Simulation summary

B4 ZnO(10-10) surface, 14.2 Å film | DFT-PBE | electron affinity 4.95 eV; vs experiment: electron affinity 4.6 eV (single crystal, (10-10) face, sputtered and annealed, extrapolated to time zero after annealing, ARUPS)
LiCuO2(100) surface [C2/m, No. 12], 7.5 Å film | HSEsol | computed smallest direct gap 2.536 eV
Sn2TeSe3 [C2/m, No. 12] | PBE+D3(BJ) | density of states within about 0.4 eV of the Fermi level 0.260 states/eV per atom
AlGa3Sb2As2 [Fmm2, No. 42] | DFT-PBE | density 4.869 g/cm³ | mean distance to the nearest neighbour 2.560 Å | lattice constant a 8.460 Å | lattice constant b 8.464 Å | lattice constant c 11.99 Å | mean distance from Al to its 4 nearest neighbours 2.592 Å
TaW3Se4Te4 [P3m1, No. 156], neutral Se vacancy (V(Se)) (site 3 of 4), 36-atom cell, from the pure elements | optB88-vdW (remark: doubtful: it includes the strain energy of another functional's geometry) | defect formation energy 3.21 eV
MnSe2 [Pa-3], (001) surface, 5.8 Å film | DFT (r2SCAN) (remark: not the ground state; doubtful: it includes the strain energy of another functional's geometry) | surface energy -0.19 J/m2
Mg2Cl3Br [P-6m2, No. 187] | DFT-PBEsol (remark: without LO-TO splitting) | top optical phonon 344 cm-1
Zr3Si3N8 [R3, No. 146], neutral F interstitial (F(i)), 28-atom cell | HSE06@PBE (remark: doubtful) | computed widest gap near the Fermi level 2.099 eV
Si5Ge3Sn2 [Imm2, No. 44] | DFT (r2SCAN) (remark: doubtful: it includes the strain energy of another functional's geometry) | energy of formation 0.10 eV/atom
Sr2ZrTiO6 [Fm-3m, No. 225] | DFT (r2SCAN) | volume 13.1 Å³/atom
tetradymite-type Sb2SeTe2 [R-3m], sheet, 1 layer | hybrid DFT (HSE06) | electron affinity 4.14 eV
InAl2Sb3 [P3m1] | PBEsol+D3(BJ) | computed widest gap near the Fermi level 0.393 eV | computed gap between filled and empty levels 0.393 eV
In2Al2P3As [Pm, No. 6], Te-on-As substitution (Te(As)), 1 in 4 | AM05 (remark: doubtful: it includes the strain energy of another functional's geometry) | substitution energy 0.98 eV
Co2NiSn2S2 [C2/m] | DFT-PBE | density of states within about 0.4 eV of the Fermi level 0.624 states/eV per atom | spin polarisation near the Fermi level 1.71 % | largest spin moment on one atom 0.312 μB
HfTiGe2Si2(110) surface [F222, No. 22], 8.7 Å film | PET-OMat-S (machine-learned potential) | surface energy 1.72 J/m2
Ti2MoAl [Fm-3m], (110) surface, 8.9 Å film | DFT (LDA) (remark: doubtful: it includes the strain energy of another functional's geometry) | surface energy 2.40 J/m2
InW3 [Fm-3m] | DFT-PBEsol (remark: doubtful: it includes the strain energy of another functional's geometry) | energy of formation 0.59 eV/atom
HfVO4 [F222, No. 22] | DFT-PBE (remark: doubtful) | density of states within about 0.4 eV of the Fermi level 0.432 states/eV per atom | spin polarisation near the Fermi level 95.86 %
CdSiBi2(110) surface [I-42d, No. 122], 11.5 Å film | r2SCAN+D4 | ionization energy 4.41 eV
Zn2Ge2As3P [C2, No. 5] | DFT-PBE | bulk modulus 63 GPa
Ba2ZrTiO6 [P4mm, No. 99], F-on-O substitution (F(O)) (next to 1 Ti), 1 in 24 | HSE03 | computed widest gap near the Fermi level 3.632 eV | computed gap between filled and empty levels 0.000 eV; vs experiment: undoped Ba2ZrTiO6 (alloy, Pm-3m): band gap 3.3 eV (diffuse reflectance)
Hf2ZrCN2 [P-3m1, No. 164], neutral C vacancy (V(C)), 24-atom cell | DFT (r2SCAN) | density of states within about 0.4 eV of the Fermi level 0.279 states/eV per atom
KNaH2(110) surface [P4/mmm, No. 123], 12.8 Å film | hybrid DFT (HSE06) | electron affinity 0.64 eV
CaSb2, film, in (010) orientation,, about 9 Å thick | DFT (LDA) (remark: doubtful) | density of states within about 0.2 eV of the Fermi level 0.497 states/eV per atom
alpha-GeS, two-dimensional (2D) nanosheet, 2 layers | rVV10 | ionization energy 5.13 eV; vs experiment: GeS (orthorhombic layered, Pnma): ionisation energy 5.74 eV (XPS)
Ge2BiSbTe4Se [Cm] | DFT-PBEsol | energy of formation -0.11 eV/atom
In5N2P3 [Cm, No. 8], Ru-on-In substitution (Ru(In)) (site 4 of 5), 1 in 15 | DFT (r2SCAN) | lattice constant a 6.757 Å | lattice constant b 3.901 Å | lattice constant c 16.14 Å | mean distance from the doped site to its nearest neighbour 1.842 Å | change in volume per atom -1.857 %
WTiO4(100) surface [Cmmm, No. 65], 6.7 Å film | DFT-PBE | density of states within about 0.2 eV of the Fermi level 0.422 states/eV per atom
Ca3CO [Pm-3m, No. 221] | DFT (LDA) | computed band gap 0.21 eV
Hf, (10-10) film, about 11 Å thick | DFT-PBE | density of states within about 0.2 eV of the Fermi level 1.327 states/eV per atom
NiCuAl(110) surface [F-43m, No. 216], 3.9 Å film | DFT-PBE | computed band gap 0.00 eV
D019 Ni3Sn(0001) surface, 6.3 Å film | DFT-PBEsol | work function 4.80 eV